* SnZnTi6 in P4/mmm, #123: PET-MAD-S 1.6 (machine-learned potential) lowest optical phonon at the zone centre (negative if imaginary) 96.81 cm⁻¹
* C6H6IP in P21/m: rVV10 calculated smallest direct gap 2.694 eV
* Hf5Mg in P-62m, #189: DFT-PBEsol lowest optical phonon at the zone centre (negative if imaginary) 76.20 cm⁻¹
* neptunium triiodide in P63/m, #176: DFT-HSE06 (remark: doubtful) hole mass (harmonic mean over directions) 0.753 m_e
* copper disulfide in R-3m, #166: r2SCAN+D3(BJ) (remark: without LO-TO splitting) top optical phonon 290 cm-1; vs measured: CuS2 (Pa-3): highest zone-centre phonon = 512 cm⁻¹ (powder, Raman scattering in a diamond anvil cell)
* RuGe4 in P3121, #152: DFT-PBEsol shear modulus (Hill average) 40.53 GPa, Young's modulus (Hill average) 108.6 GPa, elastic constant C11 146.9 GPa, elastic constant C12 92.67 GPa, elastic constant C13 84.62 GPa, elastic constant C33 209.5 GPa
* BaCu2Ge in P63/mmc: SevenNet-l3i5 (machine-learned potential) shear modulus (Hill average) 19.89 GPa, Young's modulus (Hill average) 53.14 GPa, elastic constant C11 116.3 GPa, elastic constant C12 44.24 GPa, elastic constant C13 32.14 GPa, elastic constant C33 63.16 GPa
* CrP2Se6 in R3, -1.5% biaxial strain in the (0001) plane: GAM net moment 0.2 μB/atom
* Ni2PdPtMn2 in P4/mmm, #123, at 4 GPa: DFT-HSE06 volume 14 Å³/atom
* GaZnCu2Te4 in Aem2, #39: DFT (LDA) (remark: doubtful: it includes the strain energy of another functional's geometry) energy of formation -0.1 eV/atom
* ZnInCsF6 in P312, #149: DFT-PBEsol density 4.154 g/cm³, mean distance to the nearest neighbour 2.155 Å, lattice constant a 5.555 Å, lattice constant c 6.389 Å, mean distance from the In site to its 6 nearest neighbours 2.090 Å
* Ni4Pt3Co2Mn3 in P2/m, #10: DFT-PBEsol volume 12 Å³/atom
* Sc2Sr2O5 in P4/mmm, #123, on the lattice of Sr2Lu2O5: HISS calculated band gap 4.1 eV
* SiO2 in P6322, -3% uniaxial strain along [1-100], other dimensions held: TM (remark: doubtful) hole mass (harmonic mean over directions) 1.936 m_e
* AlNiAuMn in Pmmm, #47, on the lattice of MnRhNiAl: DFT-PBEsol density of states within about 0.2 eV of the Fermi level 0.620 states/eV per atom, mean Fermi velocity 3.922 10⁵ m/s, spin polarisation near the Fermi level -51.19 %, largest spin moment on one atom 3.343 μB, magnetocrystalline anisotropy (positive for an easy axis) -0.033 meV/atom, magnetocrystalline anisotropy per volume (positive for an easy axis) -0.420 MJ/m³
* ferroelectric LiNbO3 in R3c, +6.75% shear strain between [0001] and [11-20]: PET-MAD-S 1.6 (machine-learned potential) energy relative to the unstrained cell 8.470 meV/atom, shear stress 4.016 GPa
* AuNiS2 in P2/c: DFT-PBEsol (remark: without LO-TO splitting) top optical phonon 388 cm-1
* NiAuP in P4/nmm, #129: MACE-MPA-0 (machine-learned potential) (remark: doubtful: the cell is unstable against strain in DFT) elastic constant C11 139.3 GPa, elastic constant C12 87.41 GPa, elastic constant C13 90.79 GPa, elastic constant C33 146.3 GPa, elastic constant C44 -8.63 GPa
* AgMoCa2O6 in C2/m, #12: optB88-vdW energy of formation -2.5 eV/atom
* cadmium hexafluorozirconate in R-3, #148: PET-MAD-S 1.6 (machine-learned potential) (remark: doubtful: it relaxed to a cell whose proportions differ from the given one's by over 8%) volume 16 Å³/atom
* Cu2LiMg3 in P4/mmm, #123, on the lattice of Mg3LiAg2: r2SCAN+D3(BJ) density of states within about 0.2 eV of the Fermi level 0.338 states/eV per atom
* IrCo7 in I4/mmm, #139: DFT-PBEsol calculated band gap 0.0 eV
* L12 CoNi3 in Pm-3m: EAM (force field) (remark: doubtful: the cell is unstable against strain in DFT) longitudinal speed of sound in a polycrystal 5.673 km/s, transverse speed of sound in a polycrystal 2.993 km/s, elastic Debye temperature 448.4 K
* TaV2Rh3Ni6 in C2/m, +1.5% biaxial strain in the (100) plane: r2SCAN+SOC density of states within about 0.4 eV of the Fermi level 0.886 states/eV per atom
* divanadium nitride in P42/mnm, #136: DFT-r2SCAN energy of formation -1.0 eV/atom; vs measured: V2N (P-31m): formation enthalpy = -264.5 kJ/mol, or -0.9138 eV/atom (298 K)
* MgSb4O8 in P-1, #2: r2SCAN+D3(BJ) volume 14 Å³/atom
* ZnLi2SiS2Te2 in C2, #5: DFT-r2SCAN calculated band gap 2.2 eV
* RhRu in P-3m1, #164, +3% uniaxial strain along [11-20], other dimensions held: DFT-PBEsol calculated band gap 0.0 eV
* Al3Ni2 in I4/mmm, #139: PBEsol+DMFT largest lasting moment of a d shell in the paramagnet 0.026 μB, largest instantaneous moment of a d shell 0.928 μB, mass enhancement of the quasiparticles 1.103
* Bi4STe5 in Cm: r2SCAN+D3(BJ) mean electron mass 0.17 m_e
* Ge4Se3Te in Pm, #6: r2SCAN+rVV10 mean electron mass 0.28 m_e
* cobalt(III) chloride in R-3, #148: DFT-HSE06 onset of strong absorption (10 per μm) 3.310 eV, reflectance at 589 nm 16.98 %, refractive index at 589 nm 2.402, extinction coefficient at 589 nm 0.000, refractive index at 193 nm 1.230, extinction coefficient at 193 nm 0.859